Task: estimate the DFT (PBEsol) result for Sb₂PBi (I4̄2d, tetragonal).
Answer: V/N 26 Å^3/atom

Task: estimate the r2SCAN+SOC result for Cu₃Mo₁₃ (Amm2, orthorhombic).
Answer: V/N 15 Å^3/atom

Q: What does HISS give for Na2CoS2 (Ibam) (remark: doubtful: it relaxed to a cell whose proportions differ from the given one's by over 8%)?
A: The V/N is 21 Å^3/atom.

Task: estimate the r2SCAN+rVV10 result for IrTe6Br3 (R-3c).
Answer: V/N 31 Å^3/atom

Q: What does DFT-LDA give for Fe₄PtPdNi₂ (Cmmm, orthorhombic) (under an applied pressure of 10 GPa)?
A: The V/N is 11 Å^3/atom.

Q: What does MACE-MPA-0 (machine-learned potential) give for Hf₂TiNi₄Ge₄ (Immm, orthorhombic)?
A: The V/N is 15 Å^3/atom.

Task: estimate the DFT (r2SCAN) result for V₂TiSi₂C₅ (P3m1, trigonal).
Answer: V/N 11 Å^3/atom

Q: What does r2SCAN+D3(BJ) give for C₁₂H₁₂N₂Te₂ (P1̄, triclinic)?
A: The V/N is 11 Å^3/atom.
In experiments on it, the volume is 11.63 Å³/atom (93 K, diffraction).

Q: What does DFT (PBEsol) give for ZrVW (Imma, orthorhombic) (+2.4% uniaxial deformation along [001])?
A: The V/N is 17 Å^3/atom.

Task: estimate the PET-MAD-S 1.6 (machine-learned potential) result for GeBi₂S₂Te₂ (Imm2, orthorhombic) (under an applied pressure of 6 GPa).
Answer: V/N 27 Å^3/atom

Q: What does hybrid DFT (HSE06) give for ScOs₂Ge₂ (I4/mmm, tetragonal)?
A: The V/N is 17 Å^3/atom.

Q: What does DFT-LDA give for BeCd3TeSe3 (R3m)?
A: The V/N is 25 Å^3/atom.

Q: What does DFT (PBEsol) give for YSc₄AlN₆ (P2/m, monoclinic)?
A: The V/N is 11 Å^3/atom.

Task: estimate the DFT (PBEsol) result for UPd₅Al₂ (I4/mmm, tetragonal) ((110) biaxial strain, ε = +0.75%).
Answer: V/N 16 Å^3/atom

Task: estimate the BEEF-vdW result for SbTe3 (Cmcm).
Answer: V/N 34 Å^3/atom

Task: estimate the DFT (r2SCAN) result for Sn₆Se₅Te (C2/m, monoclinic) (under an applied pressure of 2 GPa).
Answer: V/N 27 Å^3/atom

Q: What does DFT (r2SCAN) give for NiAgPd2In2 (P3m1)?
A: The V/N is 16 Å^3/atom.

Q: What does DFT (PBEsol) give for Ba2AgAu4Sb3 (P-4m2) (+1.5% uniaxial strain along [110])?
A: The V/N is 25 Å^3/atom.

Task: estimate the DFT (r2SCAN) result for Ni₅CuGa₄ (P4/mmm, tetragonal) ((001) biaxial strain, ε = -2.4%).
Answer: V/N 12 Å^3/atom

Task: estimate the DFT (PBEsol) result for TlGeTe3 (P21/m) (at 2 GPa) (remark: doubtful: the cells may differ in a second way, such as a distortion that only some of them made, so their differences needn't come from the stated change).
Answer: V/N 28 Å^3/atom

Task: estimate the hybrid DFT (HSE06) result for Ir₂AuCu₂₁ (P2/m, monoclinic).
Answer: V/N 12 Å^3/atom

Task: estimate the rVV10 result for C₂₄H₁₅BiF₆O₈S₈ (P1̄, triclinic).
Answer: V/N 11 Å^3/atom

Q: What does DFT (r2SCAN) give for Mg₂SiO₄ (C2/m, monoclinic)?
A: The V/N is 9 Å^3/atom.
As measured, Mg2SiO4 (Pnma) has a volume of 10.37 Å³/atom (295 K, diffraction).

Task: estimate the DFT (PBEsol) result for CaCoSn₂ (P4/nmm, tetragonal) (under an applied pressure of 6 GPa).
Answer: V/N 20 Å^3/atom